TlSe-type InS2Tl, +3% shear strain between [001] and [100] | GW (G0W0@PBEsol) | calculated smallest direct gap: 1.641 eV [measured: unstrained InS2Tl (monoclinic layered, C2/c): smallest direct gap 2.28 eV (300 K, optical measurements)]
trigonal CdSe2Zn (P3m1, no. 156) | WC | calculated smallest direct gap: 0.609 eV [measured: CdSe2Zn (alloy, F-43m): band gap 2.1 eV (experimental value quoted from Adachi's 2009 compilation)]
monoclinic AlAs2Ga3In4P6 (Pm, no. 6), -2.4% biaxial strain in the (001) plane | WC (remark: doubtful: the gap is so narrow that the bands may be crossed or inverted) | calculated smallest direct gap: 0.081 eV
InGaAlP3 (Cm), at 1 GPa | HSE06@PBE | calculated smallest direct gap: 2.345 eV
TiO2 (P42/nmc) | r2SCAN meta-GGA | calculated smallest direct gap: 2.969 eV [measured: TiO2 (anatase, I41/amd): smallest direct gap 3.98 eV (experiment quoted from earlier work)]
tetragonal CdLi2P2Zn (P-4m2, no. 115), +1% uniaxial strain along [100] | HSE06@PBE | calculated smallest direct gap: 1.688 eV
trigonal HgS2Zn (P3m1, no. 156) | HSE06 hybrid DFT | calculated smallest direct gap: 1.369 eV
orthorhombic Hf2KO6Sc (Amm2, no. 38) | DFT (PBE) | calculated smallest direct gap: 3.576 eV